We ran MACE-MPA-0 (machine-learned potential) on CaPd2Si2 (calcium palladium silicide) [I4/mmm, No. 139] and found that its volume is 17.7 Å³/atom. We ran Stillinger-Weber (force field) on CdHgTe2 (cadmium mercury telluride) [R3m, No. 160] and found that its volume is 33.8 Å³/atom. When PdTe2 (palladium telluride) [P-3m1, No. 164] is calculated with DFT (PBEsol), the volume is 23.9 Å³/atom. In the lab, it shows a volume of 23.90 Å³/atom (113 K, diffraction). When RbO3Br [R3m, No. 160] is calculated with MACE-MPA-0 (machine-learned potential) (remark: doubtful: it relaxed to a cell whose proportions differ from the given one's by over 8%), the volume is 20.5 Å³/atom.